formula; space group; case; functional; result; observed
beryl (Be3Al2Si6O18); -; -; r²SCAN+rVV10; "elastic tensor component C33 290 GPa; elastic tensor component C44 65.2 GPa; elastic tensor component C66 89.8 GPa"; C33 = 257 GPa (beryl), C44 = 65.3 GPa (beryl, single crystal, 298 K), C66 = 97.25 GPa (beryl)
gallium bromide (GaBr3); P2_1/c, No. 14; -; PBE+D3; atomic volume 32.6 A^3/atom; volume = 32.76 Å³/atom (diffraction)
iridium sulfide (Ir2S3); Pbcn, No. 60; -; r²SCANh; "lattice constant a 8.475 Å; lattice constant b 6.010 Å; cell parameter along the c axis 6.153 Å"; -
cesium yttrium cadmium selenide (CsYCdSe3); Cmcm, No. 63; -; HSE06+D3; "lattice constant a 4.194 Å; lattice constant b 15.525 Å; cell parameter along the c axis 10.953 Å"; a = 4.239, b = 15.819, c = 11.064 Å (153 K, diffraction, on the paper's own axes)
antifluorite Na2Te; -; r2SCAN+rVV10 optimized structure; r²SCANh; calculated energy gap 3.18 eV; -
wurtzite AlN; -; -; r²SCAN+D3; "lattice constant a 3.098 Å; cell parameter along the c axis 4.961 Å"; a = 3.112 Å (wurtzite, 300 K)
monoclinic HfO2; -; -; revTPSS; atomic volume 11.5 A^3/atom; volume = 11.53 Å³/atom (diffraction)
WAl4 intermetallic; Cm, No. 8; -; PBE+D3; heat of formation -0.14 eV atom⁻¹; -